Calculated properties

formula	symmetry	case	theory	remark	result	measured
zinc oxide (ZnO)	P3m1	Ag_Zn defect, 1 in 18	r2SCANh	-	calculated largest energy gap near the Fermi level 1.314 eV; calculated E_LUMO − E_HOMO 0.000 eV; total magnetic moment per cell 1 Bohr magnetons; largest atomic spin magnetic moment 0.273 Bohr magnetons	undoped ZnO (phase not stated): band gap = 3.37 eV (direct, bulk, approximate)
Ga3AsSb2	Pmm2	-	HISS+SOC	-	calculated largest energy gap near the Fermi level 0.702 eV; calculated E_LUMO − E_HOMO 0.702 eV	-
r-BN	R3m	C substituting for N, 1 in 32	rVV10	-	calculated largest energy gap near the Fermi level 2.907 eV; calculated E_LUMO − E_HOMO 0.618 eV	undoped BN (3-layer polytype, R3m): optical gap = 5.95 eV (8 K, micro-photoluminescence)
HfTi3O8	Cm	-	GGA-PBEsol	-	calculated largest energy gap near the Fermi level 2.261 eV; calculated E_LUMO − E_HOMO 2.261 eV	-
monoclinic double perovskite HfLa2MgO6	-	N_O defect (site 1 of 3), 1 in 24	GGA-PBEsol	-	calculated largest energy gap near the Fermi level 3.390 eV; calculated E_LUMO − E_HOMO 0.477 eV	-
Cs2P2Pt	Cmcm	-	HSE06	-	calculated largest energy gap near the Fermi level 1.657 eV; calculated E_LUMO − E_HOMO 1.657 eV	-
cotunnite hafnium oxide	Pnma	-	HSE06	-	calculated largest energy gap near the Fermi level 5.011 eV; calculated E_LUMO − E_HOMO 5.011 eV	HfO2 (phase not stated): band gap = 5.9 eV
K2TaNbO6	I4mm	Hf substituting for Nb, 1 in 4	MS1	doubtful: the moment doesn't fit the electron count, so bands are partly filled on this k-mesh	calculated largest energy gap near the Fermi level 2.037 eV; calculated E_LUMO − E_HOMO 0.000 eV	undoped KTa0.5Nb0.5O3 (alloy): band gap = 3.6 eV
Hg2As3Br	C2/c	Al substituting for Hg, 1 in 12	GGA-PBEsol	-	calculated largest energy gap near the Fermi level 0.776 eV; calculated E_LUMO − E_HOMO 0.000 eV	-
Br6CuZr	C2	Vac_Br⁰ defect (next to 1 Cu), 32-atom cell	HISS	doubtful	calculated largest energy gap near the Fermi level 1.713 eV; calculated E_LUMO − E_HOMO 1.713 eV	-
GeSi2	P-4m2	-	DD-RSH-CAM	-	calculated largest energy gap near the Fermi level 0.928 eV; calculated E_LUMO − E_HOMO 0.928 eV	-
InGaAlN3	P63mc	-	HSE06	-	calculated largest energy gap near the Fermi level 2.110 eV; calculated E_LUMO − E_HOMO 2.110 eV	-